Calculations on U2Co3Ge in P63/mmc with PBEsol+SOC (remark: doubtful) yield a magnetization M of 0.01 μB/atom.

Calculations on CuInSeS in P1 with DFT-HSE06 yield a theoretical energy band gap of 0.41 eV. Measurements on CuInSeS (I-42d) find a band gap of 1.25 eV (powder, diffuse reflectance).

With SevenNet-l3i5 (machine-learned potential), we obtain for Ta substituting for Hf in TlCuHfS3 in Cmcm (1 in 6) a substitutional energy of 1.92 eV.

With DFT-PBEsol, we obtain for Ca5Au4In in P4/mmm a density of states within about 0.4 eV of the Fermi energy of 0.555 states/eV per atom.